Computed values

crystal & symmetry & system & expt. & functional & remark & result \\
\hline
TiSiC$_2$ & P6$_3$mc & using the HfSiC$_2$ cell parameters & - & DFT-PBEsol & - & theoretical min. direct gap 1.076 eV \\
PbO & I4/m & - & PbO (P4/nmm): smallest direct gap 2.84 eV (300 K, optical absorption) & HISS & - & theoretical min. direct gap 2.711 eV \\
ZrMo2O8 & C2/c & -0.75% uniaxial strain along [001] & - & hybrid DFT (HSE06) & - & theoretical min. direct gap 4.467 eV \\
ordered In$_{0.25}$Ga$_{0.75}$Sb & Cm & - & In0.25Ga0.75Sb (alloy, F-43m): band gap 0.5 eV (polycrystal, 300 K, electrical and optical) & HISS & - & theoretical min. direct gap 0.784 eV; hole conductivity effective mass (directional harmonic mean) 0.105 m_0 \\
Ag2Ga2SeSTe2 & C2 & +1% biaxial strain in the (001) plane, other dimensions held & - & DFT (LDA) & - & theoretical min. direct gap 0.339 eV \\
Ca$_2$CO$_4$ & Pnma & - & - & evGW0@PBEsol & - & theoretical min. direct gap 6.429 eV \\
GeC & R$\bar{3}$m & ε$_{biax}$ = -1.5% in the (0001) plane, all other strains zero & - & DFT (r2SCAN) & - & theoretical min. direct gap 2.318 eV \\
SnF$_3$ & C2/m & - & - & DFT (r2SCAN) & - & theoretical min. direct gap 2.459 eV \\
ordered Mg$_{0.5}$Zn$_{0.5}$O & R3m & +2% (0001) biaxial strain & Mg0.5Zn0.5O (alloy, P63mc): band gap 4.5 eV (film) & WC & - & theoretical min. direct gap 1.572 eV \\
IrBr3 & C2/m & - & - & SOGGA11-X & - & theoretical min. direct gap 4.950 eV \\
HfRuIrAl & F$\bar{4}$3m & using the TiRuIrAl cell parameters & - & hybrid DFT (HSE06) & - & theoretical min. direct gap 0.841 eV \\
KNa$_2$SbSeS$_3$ & Cm & - & - & hybrid DFT (HSE06) & - & theoretical min. direct gap 3.022 eV \\
ZrSi$_5$N$_8$ & R$\bar{3}$m & - & - & DD-RSH-CAM & - & theoretical min. direct gap 3.496 eV \\
NaLaTe$_2$ & R$\bar{3}$m & - & - & DD-RSH-CAM & - & theoretical min. direct gap 3.083 eV \\
PbSn$_2$Te$_2$Se & C2 & - & - & vdW-DF3-opt2 & doubtful: the gap is so narrow that the bands may be crossed or inverted & theoretical min. direct gap 0.123 eV \\
Cd3MgS2Te2 & P3m1 & at 6 GPa & - & DFT (r2SCAN) & - & theoretical min. direct gap 0.637 eV \\